Simulation summary

PBEsol, Reuss's bound at 300 K predicts that D024 TiPt3 has a Reuss-averaged bulk modulus at 300 K (PBEsol) of 256.1 GPa.
DFT-r2SCAN predicts that CaMgF4 in Cmc21, no. 36 has a max. k_t² of 12.8 %, a maximum longitudinal piezoelectric stress coefficient of 1.28 C m⁻², a largest thin-film transverse piezoelectric coefficient e31,f of 2.70 C m⁻², a largest ratio of the squared effective piezoelectric coefficient e31,f to the absolute permittivity of 41.3 GPa, a hydrostatic piezoelectric charge coefficient of 1.0 pC/N and a minimum principal strain per unit electric field along the polar axis of -1.9 pC/N.
r2SCAN+rVV10 predicts that Ba2ZnSb2 in Ibam, no. 72 has a principal component of the electric field gradient at the antimony nucleus of -14.88 10²¹ V/m², an antimony quadrupole asymmetry parameter of 0.13 and a highest zero-field quadrupole resonance frequency of antimony-121 of 58.39 MHz.
DFT-r2SCAN gives vanadia in P1, no. 1 an E_form of -2.44 eV per atom. When V2O5 (Pmmn) is measured, the formation enthalpy is -1550 kJ/mol (298 K, Kubaschewski thermochemical tables).
linear response in LDA gives LiPdTl2 in Fm-3m, no. 225 a highest Stoner factor of 0.23.
DFT-r2SCAN gives Na4In2H in Cmmm, no. 65 a net magnetization of 0.00 μB/atom.
r2SCAN, for the best-conducting or the mean polarisation gives rhenium disilicide in I4/mmm, no. 139 an energy of the lowest-lying plasmon mode for the most conducting or the mean polarization of 2.00 eV.
DFT-PBEsol predicts that YNi2Be3 in P6/mmm has a phonon-limited electrical resistivity at 300 K in the lowest-resistivity direction of 10.73 uOhm cm, an electrical resistivity anisotropy ratio (max/min) of 1.90, an electron-phonon resistivity at 77 K in the Ziman approximation of 1.79 uOhm cm, a temperature coefficient of the phonon-limited resistivity at 300 K of 0.406 % per K, a Drude transport lifetime τtr at T = 300 K of 10.7 fs and a DFT-PBEsol intraband plasma frequency of 5.39 eV.